When ordered PbSe0.4Te0.6(100) (I4/mmm) (6.7 Å slab) is calculated with DFT (PBEsol), the surface energy per unit area is 0.50 J/m^2.

We ran hybrid DFT (HSE06) on Hf4ZrC2N3 (I4mm) (remark: doubtful: it includes the strain energy of another functional's geometry) and found that its E_form is -1.52 eV/atom.

We ran r2SCAN+rVV10 on the tin titanium oxide SnTiO3 (P21/m) and found that its hole conductivity effective mass (directional harmonic mean) is 1.135 mₑ.

We ran rev-vdW-DF2 on SrAg2GeSi(100) (I4mm) (8.7 Å slab) (remark: doubtful: it includes the strain energy of another functional's geometry) and found that its surface energy per unit area is 1.07 J/m^2.

We ran DFT (PBEsol) on the neutral Y_Ba defect (site 1 of 2) in barium lanthanum yttrium selenide Ba2LaYSe4 (P2/m) (32 atoms/cell) and found that its N(E) within ~0.4 eV of EF is 0.429 states/eV per atom.

We ran DFT (PBEsol) on the neutral Vac_Al defect (4-fold site) in In4Al2N5As (Cm) (36-atom cell, μi = μi(pure element)) and found that its E_form is 6.31 eV.

We ran r2SCANh on Hg4SSe2Te (I-42m) and found that its calculated HOMO-LUMO energy gap ΔEHL is 0.000 eV.

We ran DFT (r2SCAN) on the Cl_Se defect (site 1 of 2) in MgAg2SiSSe3 (Cm) (1-in-12 replacement) and found that its total spin moment per cell is 1 Bohr magnetons and its highest spin moment of any atom is 0.257 Bohr magnetons.

When Fe substituting for Zn in wurtzite ZnSe (P63mc) (25% Fe) is calculated with hybrid DFT (HSE06) (remark: doubtful: the run may have ended in a false, metastable or unconverged electronic or spin state), the calculated HOMO-LUMO energy gap ΔEHL is 0.000 eV.

When the (11-20) face of titanium nickel silicide Ti2Ni3Si4 (P-3m1) (3.8 Å slab) is calculated with DFT (r2SCAN), the surface energy per unit area is 1.78 J/m^2.

When BN (R3m) is measured, the optical gap is 5.95 eV (3-layer polytype, 8 K, micro-photoluminescence). We ran DD-r2SCANH on r-boron nitride (R3m) and found that its calculated largest energy gap near the Fermi level is 6.555 eV and its calculated HOMO-LUMO energy gap ΔEHL is 6.555 eV.

When the neutral Vac_B defect in yttrium palladium boride Y2Pd6B (P4/mmm) (36 atoms/cell) is calculated with DFT (r2SCAN), the average displacement of first-nearest-neighbor atoms away from the defect site is -0.050 Å and the displacement d_max of the most displaced host atom is 0.068 Å.

When the Pd_Ti defect in titanium trisulphide (P21/m) (1-in-8 replacement) is calculated with vdW-DF-C09 (remark: doubtful: it includes the strain energy of another functional's geometry), the substitutional energy is 4.73 eV.

When the (001) surface of TaMo2Si6 (C2/m) (9.0 Å film) is calculated with DFT (PBEsol), the electron work function is 4.20 eV.

We ran DFT (r2SCAN) on the La-Zn-Cd-Ga compound La3ZnCd2Ga9 (F222) and found that its E_form is -0.55 eV/atom.

When the As_Si defect in magnesium silicide Mg3Si2 (P4/mbm) (1-in-16 replacement) is calculated with hybrid DFT (HSE06), the N(E) within ~0.4 eV of EF is 0.265 states/eV per atom.

When the In_Mo defect (site 3 of 3) in TiMo3S5Se3 (Cm) (1-in-6 replacement) is calculated with r2SCAN+rVV10, the N(E) within ~0.4 eV of EF is 0.307 states/eV per atom.

When ordered AlAs0.5Sb0.5(010) (Amm2) (8.1 Å slab) is calculated with DFT (PBEsol), the surface energy per unit area is 0.59 J/m^2.

We ran DFT (r2SCAN) on the rubidium lithium bismuth chloride RbLi2BiCl6 (R-3) and found that its volume is 30.2 Å^3/atom.

We ran DFT (PBEsol) on the manganese aluminum silicide Mn2AlSi (I4/mmm) and found that its volume is 11.9 Å^3/atom.

When the neutral Vac_Tl defect in thallium metaperiodate (I41/a) (24 atoms/cell) is calculated with DFT (r2SCAN), the average displacement of first-nearest-neighbor atoms away from the defect site is 0.083 Å and the displacement d_max of the most displaced host atom is 0.214 Å.

We ran DFT (PBEsol) on the neutral Al_i defect in thallium manganese aluminum fluoride TlMnAlF6 (P312) (27 atoms/cell) (remark: doubtful: the cell isn't fully relaxed) and found that its total spin moment per cell is 14 Bohr magnetons and its highest spin moment of any atom is 4.259 Bohr magnetons.

When Ni substituting for Al in Ti4AlC3 (P63/mmc) (25% Ni) is calculated with DFT (PBEsol), the N(E) within ~0.4 eV of EF is 0.317 states/eV per atom.

We ran SevenNet-0 (machine-learned potential) on the Mn_Rh defect in Zr-Rh-Au compound ZrRhAu (I4mm) (1-in-9 replacement) and found that its substitutional energy is 1.14 eV.